Calculated properties

When trigonal AlGaN2 (space group P3m1, No. 156) (+2.4% biaxial (0001) strain at constant perpendicular cell length) is calculated with GW (G0W0 from PBE), the calculated smallest direct gap is 3.825 eV.
We ran SevenNet-l3i5 (machine-learned potential) on NaCl-type SnSb (biaxial ε∥ = +1.6%, (001) plane) and found that its energy relative to the unstrained structure is 5.239 meV per atom and its average in-plane stress (tensile positive) is 1.707 GPa.
When monoclinic VInP2I2 (space group Pm, No. 6) is calculated with HSE06, the calculated smallest direct gap is 0.996 eV.
When tetragonal SnTiBa2O6 (space group P4/mmm, No. 123) (-3% biaxial (110) strain at constant perpendicular cell length) is calculated with rigid-ion Morse (force field), the energy relative to the unstrained structure is 31.70 meV per atom and the average in-plane stress (tensile positive) is -13.57 GPa.
When Mg3CuO4 (space group Pm-3m) is calculated with CHGNet 0.3.0 (machine-learned potential), the Voigt–Reuss–Hill shear modulus is 65.86 GPa, the E_VRH is 171.4 GPa, the elastic stiffness constant C11 is 208.5 GPa, the elastic stiffness constant C12 is 111.2 GPa, the elastic stiffness constant C44 is 80.68 GPa and the Poisson's ratio (Voigt–Reuss–Hill average) is 0.301.
We ran r2SCAN on orthorhombic ZrHf4N5 (space group Immm, No. 71) (biaxial ε∥ = +0.5%, (001) plane) and found that its unit-cell edge length a is 3.215 angstrom, its b is 4.550 angstrom, its lattice constant c is 15.96 angstrom, its crystal density is 12.45 g/cm3, its mean nearest-neighbour (NN) spacing is 2.247 angstrom and its min. Hf–1NN distance is 2.223 angstrom.
When rhombohedral BiNaO3 (space group R3c, No. 161) is calculated with MACE-MPA-0+D3(BJ) (machine-learned potential), the minimum optical phonon frequency ω_min at the Γ point (imaginary modes negative) is 120.2 1/cm.
When tetragonal SnCdO2 (space group P4mm, No. 99) is calculated with r²SCAN+rVV10 (remark: doubtful: it includes the strain energy of another functional's geometry), the ΔEf is -1.19 eV atom⁻¹.
We ran PBEsol on hexagonal Co2PAs (space group P-6m2, No. 187) and found that its calculated band gap Eg is 0.00 eV.
When wurtzite MgSe (space group P63mc, No. 186) is calculated with r2SCAN, the elastic-constant Debye temperature TD is 261.1 K.
When α-Ti (space group P63/mmc) (-1% biaxial strain in the (0001) plane) is calculated with MACE-MPA-0 (machine-learned potential) (remark: without LO-TO splitting), the highest optical phonon frequency at Γ is 121 1/cm.
When tetragonal TiO2 (space group P42/mnm, No. 136) (using the SnO2 cell parameters) is calculated with PBEsol, the minimum optical phonon frequency ω_min at the Γ point (imaginary modes negative) is -323.6 1/cm.
When VTiCN (space group P4/mmm) is calculated with LAK, the D(E) averaged from about 0.2 eV below to about 0.2 eV above EF is 0.486 states/eV per atom and the average electron speed at the Fermi level is 5.325 10⁵ m/s.
When rhombohedral PbMgN2 (space group R-3m, No. 166) is calculated with PBE (remark: doubtful: the gap is so narrow that the bands may be crossed or inverted), the calculated smallest direct gap is 0.389 eV.
We ran MACE-MPA-0 (machine-learned potential) on tetragonal ZrHfMgBaO6 (space group I-4, No. 82) (remark: without LO-TO splitting) and found that its highest optical phonon frequency at Γ is 768 1/cm.
We ran PBE on cubic TiMo3 (space group Pm-3n, No. 223) and found that its Voigt–Reuss–Hill shear modulus is 65.61 GPa, its E_VRH is 178.5 GPa, its elastic stiffness constant C11 is 395.4 GPa, its elastic stiffness constant C12 is 121.8 GPa, its elastic stiffness constant C44 is 38.15 GPa and its Poisson's ratio (Voigt–Reuss–Hill average) is 0.360.
We ran LDA on orthorhombic PbSrAsI (space group Pmm2, No. 25) and found that its ΔEf is -0.70 eV atom⁻¹.
When rhombohedral Ni3Mg2P (space group R-3m, No. 166) (under uniaxial strain of +1.5% in the [0001] direction) is calculated with PBE, the mean atomic volume is 13.1 Å^3/atom.
We ran PBEsol on orthorhombic NiPd3FeMn3 (space group Imm2, No. 44) (under uniaxial strain of -3% in the [100] direction) (remark: not the ground state) and found that its D(E) averaged from about 0.2 eV below to about 0.2 eV above EF is 0.824 states/eV per atom, its spin polarisation of the electronic states near the Fermi level is -53.63 %, its largest single-site spin moment (m_max) is 3.590 μ_B, its energy relative to the unstrained structure is 3.331 meV per atom and its stress along the uniaxial loading direction (positive for tension) is -2.644 GPa.
When tetragonal MoWO6 (space group P4mm, No. 99) is calculated with PET-OMAD-S (machine-learned potential) (remark: without LO-TO splitting), the highest optical phonon frequency at Γ is 997 1/cm.
We ran PBEsol on monoclinic Sn2C3Si3 (space group Cm, No. 8) (+2.25% [001] uniaxial strain, lateral dimensions fixed) and found that its calculated band gap Eg is 0.00 eV.
Experimentally, ZnS (P63mc) has a volume of 19.71 Å³/atom (8-layer polytype, diffraction). We ran PBEsol on 8H-ZnS (space group P63mc, No. 186) and found that its mean atomic volume is 19.2 Å^3/atom.
When orthorhombic AlGa2As3 (space group Imm2, No. 44) is calculated with HSE06@PBE, the calculated band gap Eg is 1.39 eV.
We ran r2SCAN on hexagonal Pb3La5Cl (space group P63/mcm, No. 193) (remark: without LO-TO splitting) and found that its highest optical phonon frequency at Γ is 201 1/cm.
We ran PBE on tetragonal TaRuBa2O6 (space group P4/mmm, No. 123) and found that its D(E) averaged from about 0.2 eV below to about 0.2 eV above EF is 0.262 states/eV per atom, its spin polarisation of the electronic states near the Fermi level is -40.95 % and its largest single-site spin moment (m_max) is 0.614 μ_B.
When cubic AlSrLi3Te4 (space group P-43m, No. 215) (biaxial ε∥ = -1%, (001) plane) is calculated with PBE, the hole eff. mass (directional harmonic avg.) is 0.792 m_0, the energy relative to the unstrained structure is 1.108 meV per atom and the average in-plane stress (tensile positive) is -0.480 GPa.
When monoclinic NiRu2TiSi4 (space group Pm, No. 6) is calculated with WC, the calculated band gap Eg is 0.00 eV.
When Li2FeCoO4 (space group C2/m) is calculated with PET-OMat-S (machine-learned potential), the minimum optical phonon frequency ω_min at the Γ point (imaginary modes negative) is 191.0 1/cm.
When BP (F-43m) is measured, the band gap is 2.0 eV (adamantine, 300 K). When zincblende BP is calculated with HSE06, the calculated band gap Eg is 1.96 eV.
When Ta3VO10 (space group Amm2) is calculated with PBEsol (remark: doubtful), the conduction-band effective mass is 1.31 m_0.
When orthorhombic Pb4NiDy (space group Cmcm, No. 63) is calculated with PBE, the mean atomic volume is 26.6 Å^3/atom.
We ran PBE on monoclinic Ga4P2AsSb (space group Pm, No. 6) (remark: doubtful) and found that its elastic-constant Debye temperature TD is 328.4 K.